Calculated properties

Calculations on the Co-Au-Sn compound Co₂AuSn₂ in P3m1 (at 3 GPa) with PET-OMat-S (machine-learned potential) yield a volume of 16.8 Å³ per atom.

With vdW-DF3-opt2, we obtain for HfZrNiSi3 in Amm2 a volume of 16.2 Å³ per atom.

With SevenNet-l3i5 (machine-learned potential), we obtain for ordered AlTa₀.₅Nb₀.₅S₄ in Immm a volume of 20.4 Å³ per atom.

With AM05, we obtain for ordered Ga₀.₈Al₀.₂P in I4̄m2 a volume of 20.2 Å³ per atom.

With DFT-LDA, we obtain for In₄NP₂Sb in P4̄m2 a volume of 24.0 Å³ per atom.

Calculations on Ba2IrZnO6 in Fm-3m (+2% biaxial strain in the (001) plane) with HSE (remark: not the ground state) yield a volume of 13.5 Å³ per atom.

With GGA-PBEsol, we obtain for SeO₂ (selenium dioxide) in Ama2 a volume of 14.7 Å³ per atom. Experiment gives SeO2 (P42/mbc) a volume of 14.58 Å³/atom (139 K, diffraction).

With DFT-LDA, we obtain for K2InGaH4 in Amm2 a volume of 17.9 Å³ per atom.

With BEEF-vdW, we obtain for Ba4Hg in I4/m a volume of 52.3 Å³ per atom.

With r²SCAN+D3(BJ), we obtain for rhombohedral indium monoselenide a volume of 29.6 Å³ per atom.

Calculations on chalcopyrite lithium indium selenide with HSE yield a volume of 26.3 Å³ per atom.

With revTPSS, we obtain for SrRu₂SiP in I4mm a volume of 17.5 Å³ per atom.